First-principles data

When As1 Au1 La1 (#156) is calculated with PET-OMAD-S (machine-learned potential), the volume is 23.3 Å³ per atom.
We ran r2SCAN meta-GGA on Cr1 Fe1 Nb1 Ta1 (#99) and found that its volume is 14.6 Å³ per atom.
When Zr2V2MoIr (Cmcm) is calculated with r2SCAN meta-GGA, the volume is 16.9 Å³ per atom.
We ran MACE-MPA-0+D3(BJ) (machine-learned potential) on As1 Na10 O8 P1 Te2 (#115) and found that its volume is 19.0 Å³ per atom.
We ran r2SCAN meta-GGA on Ca2 F8 Rh1 (#12) and found that its volume is 13.4 Å³ per atom.
When CdZn2SSe2 (C222) is calculated with HSE06 hybrid DFT, the volume is 21.4 Å³ per atom.
We ran DFT (PBEsol) on BaAuGe (P-6m2) and found that its volume is 27.3 Å³ per atom.
We ran rVV10 on Cd1 Pb3 S1 Se3 (#44) and found that its volume is 28.2 Å³ per atom.
When Al4GaP2As3 (Cm) is calculated with DFT (PBEsol), the volume is 21.8 Å³ per atom.
We ran SevenNet-l3i5 (machine-learned potential) on Cd1 Cs1 F5 Rb2 (#71) and found that its volume is 22.1 Å³ per atom.
We ran r2SCAN meta-GGA on Ba1 Ir1 O6 Sr2 (#12) and found that its volume is 15.9 Å³ per atom.
When Au2 In1 Sb1 (#187) is calculated with r2SCAN meta-GGA, the volume is 22.9 Å³ per atom.
We ran DFT (PBEsol) on Ag4 Au2 Mg1 Pd1 (#69) and found that its volume is 16.5 Å³ per atom.
We ran vdW-DF on TiV2Mn (Immm) and found that its volume is 13.9 Å³ per atom.
When CrCoNiPt (Pmmm) is calculated with r2SCAN meta-GGA (remark: doubtful), the volume is 12.4 Å³ per atom.
When Ge1 Hf1 Ni1 Si1 (#6) is calculated with PET-OMat-S (machine-learned potential), the volume is 15.2 Å³ per atom.
When Ag2 Cd1 Ge1 Se1 Te3 (#8) is calculated with r2SCAN meta-GGA, the volume is 30.7 Å³ per atom.
We ran DFT (PBEsol) on Ga4 Sc1 Ta2 (#139) and found that its volume is 17.0 Å³ per atom.
When Mg6 S5 Se1 (#12) is calculated with HSE06 hybrid DFT, the volume is 18.0 Å³ per atom.
We ran DFT (PBEsol) on CaAlSi (I41md) and found that its volume is 21.5 Å³ per atom.
We ran PET-MAD-S 1.6 (machine-learned potential) on ordered Na1.5Li0.5CuAs (#6) and found that its volume is 19.6 Å³ per atom.
When BaPdGeSi2 (I4mm) is calculated with rev-vdW-DF2, the volume is 21.1 Å³ per atom.
When Ga4Al2PSb5 (Cm) is calculated with PET-OMAD-S (machine-learned potential), the volume is 27.3 Å³ per atom.
We ran DFT (PBEsol) on Bi1 Ga2 Sn2 (#139) and found that its volume is 24.5 Å³ per atom.
We ran r2SCAN meta-GGA on Nb2 O8 Ti1 W1 (#65) and found that its volume is 11.3 Å³ per atom.
When Ta3GaN (Cmcm) is calculated with HSE06 hybrid DFT, the volume is 14.2 Å³ per atom.
When Cl1 Hg1 Tl1 (#129) is calculated with r2SCAN meta-GGA, the volume is 30.2 Å³ per atom.
We ran DFT (PBEsol) on Au7Cd3 (C2/m) and found that its volume is 17.7 Å³ per atom.
We ran MACE-MPA-0 (machine-learned potential) on Ga3AlN2P2 (P1) and found that its volume is 15.7 Å³ per atom.
We ran PET-OMAD-S (machine-learned potential) on Cd1 Cs1 Cu1 S2 (#67) and found that its volume is 25.9 Å³ per atom.
We ran PET-OMat-S (machine-learned potential) on Au1 K5 P2 (#166) and found that its volume is 31.0 Å³ per atom. Experimentally, Au1 K5 P2 (P63/mmc) has a volume of 32.18 Å³/atom (diffraction).
When Ag3 Br3 Cl2 (#8) is calculated with DFT (PBEsol), the volume is 25.5 Å³ per atom.